Simulation summary

PBEsol gives tetragonal Tl2MnGeTe4 in I-42m a net spin moment of 0.00 μB/atom.
PBEsol predicts that cubic iron palladium in Pm-3m (remark: not the ground state) has a net spin moment of 1.70 μB/atom. In the lab, FePd (alloy, Fm-3m) shows a saturation moment per atom of 1.685 μB (magnetic induction).
PBEsol predicts that cubic K2AuMnF6 in Fm-3m has a net spin moment of 0.40 μB/atom.
PBE+U gives Fe6NbPb4O16 in C2 a net spin moment of 0.03 μB/atom.
vdW-DF-C09 gives orthorhombic Ir3VO8 in Cmmm (on the lattice of Nb3VO8) a net spin moment of 0.03 μB/atom.
LDA gives orthorhombic AlVAs2I2 in Amm2 (+1.5% uniaxial strain along [100]) a net spin moment of 0.00 μB/atom.
vdW-DF predicts that alpha-Sr2CrO4 in I4/mmm (remark: not the ground state) has a net spin moment of 0.00 μB/atom.
PBE gives tetragonal dimanganese antimonide in P4/nmm (-1.5% uniaxial strain along [001]) a net spin moment of 0.00 μB/atom. Experimentally, unstrained Mn2Sb (P4/nmm) has a saturation moment per atom of 0.553 μB (polycrystal, SQUID magnetometry).
PBE predicts that cubic CdCuAl4O8 in F-43m (-1% biaxial strain in the (001) plane) has a net spin moment of 0.07 μB/atom.
PBE+D3(BJ) predicts that trigonal ruthenium(IV) sulfide in P-3m1 has a net spin moment of 0.15 μB/atom.
PBE gives orthorhombic CoPtPdZn in Pmm2 (+2% biaxial strain in the (100) plane, other dimensions held) a net spin moment of 0.60 μB/atom.
r2SCAN gives rhombohedral EuTlSSe in R3m a net spin moment of 1.53 μB/atom.
PBE+U gives cubic GdRuGa3 in Pm-3m a net spin moment of 0.47 μB/atom.
PBE+D3(BJ) gives monoclinic Hf2VS6 in C2/m (+1.2% biaxial strain in the (010) plane) a net spin moment of 0.11 μB/atom.
r2SCAN predicts that L12-ordered NiPt3 has a net spin moment of 0.46 μB/atom.
PBE gives cubic TiZr2Al in Fm-3m (on the lattice of HfZr2Al) (remark: doubtful) a net spin moment of 0.52 μB/atom.